DFT results

Calculations on NbLuO3 [Pnma] with r2SCAN yield a formation energy per atom of -3.28 eV/atom.
Calculations on SnHg2Se2 [R-3m] with r2SCAN+rVV10 yield a formation energy per atom of -0.26 eV/atom.
Calculations on WNbSrTe5 [P-1] with r2SCAN yield a formation energy per atom of -0.58 eV/atom.
Calculations on CuMnGeO4 [Pnma] with r2SCAN+U yield a formation energy per atom of -1.60 eV/atom.
With r2SCAN, we obtain for Al6C3N2 [R-3m] a formation energy per atom of -0.68 eV/atom.
Calculations on Mn6NiMg7O14 [R-3] with r2SCAN+U yield a formation energy per atom of -2.44 eV/atom.
Calculations on antimony thiophosphate [P-1] with r2SCAN+rVV10 yield a formation energy per atom of -0.27 eV/atom.
With r2SCAN+rVV10, we obtain for NiAgPS4 [P42/mbc] a formation energy per atom of -0.27 eV/atom.
Calculations on CdTiRbAs2 [Ibca] with r2SCAN yield a formation energy per atom of -0.69 eV/atom.
With r2SCAN, we obtain for Ga2N [C2221] a formation energy per atom of -0.40 eV/atom.
With r2SCAN, we obtain for IrGa2O5 [P2/m] a formation energy per atom of -1.60 eV/atom.
Calculations on double perovskite IrCaBa2O6 with HSE06 yield a formation energy per atom of -2.16 eV/atom.
With r2SCAN, we obtain for Lu2B4O9 [P-1] a formation energy per atom of -3.04 eV/atom.
With r2SCAN, we obtain for MgInZrN3 [P21/m] a formation energy per atom of -1.03 eV/atom.
With r2SCAN, we obtain for InCmO3 [R3c] a formation energy per atom of -2.64 eV/atom.
With r2SCAN+rVV10, we obtain for TiMg3ScSb4 [R3m] a formation energy per atom of -0.52 eV/atom.
Calculations on Ru3CaSr5H18 [P3m1] with r2SCAN yield a formation energy per atom of -0.70 eV/atom.
With r2SCAN+U, we obtain for Mo5AlO9 [P-3] a formation energy per atom of -2.14 eV/atom.
Calculations on BaFeTe3 [Cmcm] with r2SCAN yield a formation energy per atom of -0.84 eV/atom.
Calculations on BiCa [P63/mmc] (treated as non-magnetic) with r2SCAN yield a formation energy per atom of -0.94 eV/atom.
With r2SCAN+U, we obtain for HoVO3 [Pnma] a formation energy per atom of -3.33 eV/atom.
Calculations on ReHfBa2N5 [Imma] with r2SCAN yield a formation energy per atom of -1.18 eV/atom.
Calculations on caesium telluride [I-42d] with r2SCAN+rVV10 yield a formation energy per atom of -1.18 eV/atom. As measured, Cs2Te (Pnma) has a formation enthalpy of -1.254 eV per atom (at 298.15 K, by solution calorimetry).
Calculations on PbTiO4 [Pca21] with r2SCAN+rVV10 yield a formation energy per atom of -2.20 eV/atom.